We ran MACE-MPA-0 (machine-learned potential) on MnSnF₆ (space group No. 2) and found that its bulk elastic modulus is 27 GPa. We ran DFT (PBEsol) on Mg₂LaSmCu₄ (space group No. 187) (under uniaxial strain of -1% in the [0001] direction) and found that its mean transverse normal strain is 0.378 %. When thiourea (CH4N2S) (space group Pnma) (at 4 GPa) is calculated with r2SCAN+D4, the atomic volume is 8.7 Å^3/atom. In experiments on CH4N2S (Pnma) at ambient pressure, the volume is 11.27 Å³/atom (diffraction). When Rb₂MgF₂I₂ (space group No. 139) is calculated with SevenNet-0 (machine-learned potential), the lowest zone-center optical phonon frequency (negative if imaginary) is -136.3 cm-1. We ran HSE06+D3(BJ) on C8H18N2Te4 (space group C2/m) (at 1 GPa) and found that its electron effective mass is 1.21 m0. We ran PBEsol+DMFT on Ni₄In₅ (space group No. 139) and found that its maximum dynamically screened moment of a d shell in the paramagnetic state is 0.122 Bohr magnetons, its maximum short-time (τ = 0) d-shell moment is 0.983 Bohr magnetons and its mass enhancement m*/m is 1.536. We ran vdW-DF2 on C₂₀H₁₆Br₂ (space group No. 2) (external pressure of 1.5 GPa) (remark: doubtful) and found that its harmonic mean of the directional hole effective masses is 3.402 m0. We ran HSE06 hybrid DFT on brookite TiO2 (space group Pbca) (+1.5% uniaxial strain along [100], other dimensions held) and found that its calculated direct gap E_g,dir is 3.763 eV. Experiment gives unstrained TiO2 (brookite, Pbca) a band gap of 3.0 eV. When Sr₂Ga₂O₅ (space group No. 71) is calculated with r2SCAN meta-GGA, the calculated direct gap E_g,dir is 2.657 eV. We ran HSE06 hybrid DFT on Ru₂IrO₆ (space group No. 164) ((0001) biaxial strain, ε = -0.8%) and found that its density of states within about 0.2 eV of the Fermi energy is 0.251 states/eV per atom. When Zr2Sn (space group I4/mmm) is calculated with r2SCAN meta-GGA, the atomic volume is 22.8 Å^3/atom. When COTe (space group No. 160) is calculated with HSE06+D3, the calculated direct gap E_g,dir is 4.150 eV and the harmonic mean of the directional hole effective masses is 1.735 m0. We ran DFT-LDA on CrPt₅ (space group No. 65) and found that its net spin moment is 0.37 Bohr magnetons per atom. We ran PET-OMat-S (machine-learned potential) on InGa₆N₄As₃ (space group No. 160) and found that its G_VRH is 41.44 GPa, its Young's modulus (Voigt–Reuss–Hill average) is 107.4 GPa, its single-crystal elastic constant C11 is 137.3 GPa, its single-crystal elastic constant C12 is 58.72 GPa, its single-crystal elastic constant C13 is 52.42 GPa and its single-crystal elastic constant C33 is 195.3 GPa. We ran DFT (PBEsol) on Si₃Sn (space group No. 225) (remark: doubtful: the cell is unstable against strain in DFT) and found that its single-crystal elastic constant C11 is 61.39 GPa, its single-crystal elastic constant C12 is 93.31 GPa and its single-crystal elastic constant C44 is -18.04 GPa. We ran PET-MAD-S 1.6 (machine-learned potential) on InGaB2As4 (space group Cm) (remark: without LO-TO splitting) and found that its highest phonon wavenumber at q = 0 (without LO–TO splitting) is 607 cm-1.